1. CuAlTi2O6 (R3), (0001) plane strained biaxially by -0.75%: AM05+U theoretical direct band gap 2.166 eV
2. Si2GeO6 (C2), +1.5% strain along [100], no Poisson relaxation: PBE0@PBE theoretical direct band gap 7.414 eV
3. MoSSe (P6_3mc), uniaxial strain ε = +0.8% along [1-100]: HSE06@PBE theoretical direct band gap 2.167 eV
4. MgZn2Se3 (Imm2), uniaxial strain ε = +3% along [001]: HSE06@PBE theoretical direct band gap 2.587 eV
5. Sn3PtSe8 (C2/m), (001) plane strained biaxially by -0.5%: HSE06@PBE theoretical direct band gap 1.367 eV
6. In4Te2SeS (P3m1): HSE06@PBE theoretical direct band gap 0.501 eV
7. Pb2CdS2Se (P3m1): DFT (PBEsol) theoretical direct band gap 0.528 eV
8. Ag3TaSb2O9 (P-3m1), cell parameters taken from Na3TaSb2O9: DFT-LDA theoretical direct band gap 1.408 eV
9. Ge2SSe (Pmn21), +2.4% biaxial strain in the (010) plane, other dimensions held: HSE06@PBE theoretical direct band gap 1.741 eV [measured: unstrained Ge2SSe (alloy, Pnma): smallest direct gap 1.38 eV (polarised absorption and photoreflectance)]
10. ferroelectric lithium metaniobate (R3c), (11-20) plane strained biaxially by +2.4%: GW (G₀W₀@PBE) theoretical direct band gap 4.992 eV [measured: unstrained LiNbO3 (R3c): smallest direct gap 3.8 eV (single crystal, optical absorption)]
11. In2GaAs3 (P3m1), cell parameters taken from In2GaP3: HSE06 hybrid DFT theoretical direct band gap 0.952 eV
12. LiZnPS4 (lithium zinc thiophosphate) (I-4), (001) plane strained biaxially by -3%: PBE0@PBE theoretical direct band gap 4.826 eV
13. Ga2AlN3 (P3m1): HSE06@PBE theoretical direct band gap 3.441 eV [measured: Ga2AlN3 (alloy, P63mc): band gap 4.09 eV (film, photoluminescence peak)]
14. cubic LaAlO3 (Pm-3m), +0.5% biaxial strain in the (001) plane: PBE+D3(BJ) theoretical direct band gap 3.556 eV [measured: unstrained LaAlO3 (R-3c): band gap 5.6 eV (single crystal, optical measurement)]
15. ScInN2 (Cm): HSE06 hybrid DFT theoretical direct band gap 2.565 eV
16. W2S3Se (P3m1), +0.5% biaxial strain in the (0001) plane: GFN1-xTB (tight binding) theoretical direct band gap 1.622 eV
17. tetragonal platinous sulfide, (001) plane strained biaxially by +0.75%: WC+SOC theoretical direct band gap 0.449 eV [measured: unstrained PtS (tetragonal, B17, P42/mmc): optical gap 0.8 eV (polycrystal)]
18. SnF2 (tin difluoride) (P4_12_12): PBEsol0 theoretical direct band gap 5.606 eV
19. Ge8SSe3Te4 (Pm): HSE06@PBE theoretical direct band gap 0.709 eV
20. GaAlSb2 (Cm), uniaxial strain ε = +1.2% along [100]: DFT (PBE) theoretical direct band gap 0.724 eV
21. Ga4AsSb3 (Cm), at 1 gigapascals: r2SCAN meta-GGA (remark: doubtful: the gap is so narrow that the bands may be crossed or inverted) theoretical direct band gap 0.132 eV [measured: GaAs0.25Sb0.75 (alloy, F-43m) at ambient pressure: band gap 0.68 eV (polycrystal, 300 K, optical)]
22. TiSn3S8 (R-3m), uniaxial strain ε = +2% along [1-100]: HSE06 hybrid DFT theoretical direct band gap 1.404 eV
23. Ba8Bi4OH2 (I4/mmm): HSE03 theoretical direct band gap 0.874 eV
24. Bi2GaInS6 (P-6m2): GLLB-SC theoretical direct band gap 1.570 eV